Calculated properties

Compound, Space group, System, Functional, Remark, Result, experimental value
L21 AlNi2Ta, -, "biaxial ε∥ = +0.5%, (001) plane", PET-MAD-S 1.6 (machine-learned potential), -, volume 13.0 Å³/atom, -
LaNiAl, P4/nmm, -, hybrid DFT (HSE06), -, "near-Fermi-level density of states (DOS, window half-width ≈ 0.2 eV) 0.454 states/eV per atom", -
Ca4OS3, Pmn21, +1.2% shear strain between [100] and [010], BLYP, -, E_strained − E_unstrained 0.053 meV/atom; shearing stress (τ) 0.054 GPa, -
PtTi3, Pm-3n, +4.5% shear deformation between [001] and [110], hybrid DFT (HSE06), -, theoretical VBM–CBM gap 0.00 eV, "unstrained PtTi3 (Pm-3n): band gap = 0 eV (a metal, no gap)"
PbSnCd2Ge2P2As2, P1, "biaxial ε∥ = +1.6%, (100) plane", rVV10, -, theoretical VBM–CBM gap 0.00 eV, -
SnPdNi2, P4/mmm, -, MS-B86bl, doubtful: it includes the strain energy of another functional's geometry, E_f -0.29 eV/atom, -
NiYC2, Amm2, -, DFT (r2SCAN), -, E_f -0.50 eV/atom, -
Rh3Ti, Pm-3m, [001] axis strained uniaxially by -1.5%, rMS-RPBEl, -, "near-Fermi-level density of states (DOS, window half-width ≈ 0.2 eV) 0.845 states/eV per atom; average Fermi velocity 4.206 10⁵ m/s; E_strained − E_unstrained 2.607 meV/atom; stress along the uniaxial loading direction (positive for tension) -3.716 GPa", -